* Ga4AlPN6 in R3, on the lattice of Ga4AlBN6: DFT (r2SCAN) (remark: doubtful) direction-averaged hole mass mh (harmonic mean) 4.609 m0
* Mg3PN3 in P63/mmc, P = 4.5 GPa: DFT-PBEsol volume per atom 12.5 Å^3/atom
* BaPdCuGa in R3m: DFT-PBEsol C33 83.64 GPa, C44 10.46 GPa, Poisson's ratio (Hill) 0.335, longitudinal wave velocity of the polycrystalline aggregate 3.513 km s⁻¹, polycrystalline transverse sound velocity 1.750 km s⁻¹, ΘD (elastic) 206.8 K
* WMoS3Se, two-dimensional crystal, uniaxial strain of -1% in the sheet plane, transverse to the shortest primitive vector: HISS (remark: doubtful) ionization energy 6.46 eV
* Zr2GeP3 in P-4m2: PET-MAD-S 1.6 (machine-learned potential) bulk modulus 113 GPa
* PtCu5 in C2/m: DFT (r2SCAN) theoretical band gap Eg 0.00 eV
* Pd2Te in P63/mmc: DFT-PBEsol formation enthalpy -0.24 eV per atom
* ZrCoGe in Pnma: WC density of states within about 0.4 eV of the Fermi energy 0.723 states/eV per atom
* Ti3Cr2C2N3 in I4mm: DFT-PBEsol net magnetization 0.33 μB per atom
* HfMn2Ni9 in P4/mmm: DFT-PBEsol C13 161.8 GPa, C33 279.2 GPa, C44 133.2 GPa, highest spin moment of any atom 3.164 Bohr magnetons, Poisson's ratio (Hill) 0.290, longitudinal wave velocity of the polycrystalline aggregate 5.756 km s⁻¹
* Cd2Nb2O7 in C2/m: DFT-PBEsol volume per atom 15.3 Å^3/atom [lab value: Cd2Nb2O7 (Fd-3m): volume = 12.67 Å³/atom (diffraction)]
* In4NSb3 in R3m: hybrid DFT (HSE06) density of states within about 0.2 eV of the Fermi energy 0.127 states/eV per atom
* ScTiCu2 in P4/mmm: DFT-PBEsol net magnetization 0.15 μB per atom
* Ba2ScTaO6 in P4/mmm, -1.5% [001] uniaxial strain, lateral dimensions fixed: DFT-PBEsol frequency of the lowest Γ-point optical mode (negative values denote imaginary frequencies) -59.29 cm⁻¹
* Hf5ZrGa2O2 in Amm2: HISS density of states within about 0.2 eV of the Fermi energy 0.372 states/eV per atom
* Y2Ag in P-62m, P = 4 GPa: LAK density of states within about 0.2 eV of the Fermi energy 0.585 states/eV per atom